According to TPSS, C14 ScFe2 (biaxially strained by +2% in the (0001) plane) has a net magnetization of 0.9 μB/atom. As measured, ScFe2 (P63/mmc) has a net moment of 0.773 μB/atom (at 4 K, from magnetisation isotherms, on a powder).
At the GGA-PBE level, AuCo2Sn (space group P-6m2) (spins alternating (10-10) planes) shows a net magnetization of 0.0 μB/atom.
At the GGA-PBE level, intermetallic Sc5Co3Pt6Al7 (space group P-6, hexagonal) shows a net magnetization of 0.0 μB/atom.
At the r²SCAN level, VWS3Te (space group P3m1, trigonal) shows a net magnetization of 0.1 μB/atom.
At the GGA-PBE level, La12Ni6Cd (space group Im-3) shows a net magnetization of 0.0 μB/atom.
According to r²SCAN, the barium vanadium oxide Ba3V2O7 (space group I4/mmm, tetragonal) has a net magnetization of 0.0 μB/atom.
According to r²SCAN, triclinic BiNiO3 has a net magnetization of 0.0 μB/atom.
At the PBE+D3(BJ) level, Ruddlesden–Popper Sr3Co2O5Cl2 (remark: doubtful) shows a net magnetization of 0.3 μB/atom.
At the PBE+U level, the manganese vanadium oxide Mn2V4O13 (space group Fmmm, orthorhombic) shows a net magnetization of 0.4 μB/atom.
According to AM05, intermetallic Sc3Mn3Sn2 (space group P-6m2, hexagonal) has a net magnetization of 1.0 μB/atom.
According to GGA-PBEsol, intermetallic NiPt (space group P-6m2, hexagonal) (uniaxial ε_[0001] = +3.6%, ε_⊥ = 0) has a net magnetization of 0.5 μB/atom. In the lab, unstrained NiPt (disordered, Fm-3m) shows a saturation moment per atom of 0.25 μB (disordered, vibrating sample magnetometer).
At the WC level, intermetallic RuCoPtIr (space group P4mm, tetragonal) (lattice parameters set to RuCoPtNi values) (remark: doubtful) shows a net magnetization of 0.3 μB/atom.